revPBE run on pyrite-type MnS₂ finished: K0 = 49 GPa; vs measured: bulk modulus 76 GPa (hauerite, static compression)
DFT (LDA) run on B2 YRh (Pm3̄m) finished: ΔEf = -0.8 eV/atom; vs measured: formation enthalpy -152 kJ/mol
PBE0 run on cubic spinel CdIn₂O₄, on the r2SCAN structure finished: calculated band gap = 3.2 eV
vdW-DF-cx run on Cr2AlC MAX phase (P63/mmc) finished: ΔEf = -0.2 eV/atom
B3LYP run on H3PO4 (P21/c) finished: calculated min. direct gap = 7.96 eV
HSEsol run on orthorhombic GdFeO₃ (gadolinium iron oxide) (Pnma) finished: C33 = 320 GPa, C44 = 97.8 GPa, C66 = 123 GPa
DFT-r2SCAN run on CsCl-type LaAg (Pm-3m) finished: cell parameter a = 3.817 angstrom; vs measured: a = 3.814 Å (CsCl type, polycrystal, 298 K, X-ray diffraction)
r2SCAN-L run on orthorhombic ZnGeN₂ (Pna2₁) finished: calculated band gap = 1.9 eV; vs measured: band gap 3.4 eV (beta-NaFeO2-type orthorhombic, powder, UV-vis diffuse reflectance)